{"compound": "AgAuNi₂", "space_group": "P2/m", "method": "r²SCAN", "volume [Å³ per atom]": 14}
{"compound": "CuLaN", "space_group": "P4/nmm", "method": "HSE", "volume [Å³ per atom]": 17}
{"compound": "AlMg₄Pd", "space_group": "I422", "method": "LDA", "volume [Å³ per atom]": 19}
{"compound": "CsP₃Zn₄", "space_group": "P4/mmm", "system": "-1.2% uniaxial strain along [001]", "method": "r²SCAN", "volume [Å³ per atom]": 21, "observed": "unstrained CsP3Zn4 (P4/mmm): volume 21.56 Å³/atom (200 K, diffraction)"}
{"compound": "Te", "space_group": "R-3", "system": "at 0.5 GPa", "method": "HSE", "volume [Å³ per atom]": 36, "observed": "Te (P3221) at ambient pressure: volume 33.77 Å³/atom (diffraction)"}
{"compound": "PbO2", "space_group": "Pnnm", "method": "GGA-PBEsol", "volume [Å³ per atom]": 14, "observed": "PbO2 (P42/mnm): volume 13.87 Å³/atom (diffraction)"}
{"compound": "AgMgRbTe₂", "space_group": "I-4m2", "system": "-0.5% uniaxial strain along [001]", "method": "r²SCAN", "volume [Å³ per atom]": 32}
{"compound": "AgAuBeGeO₄", "space_group": "I-4", "method": "HISS+SOC", "volume [Å³ per atom]": 12}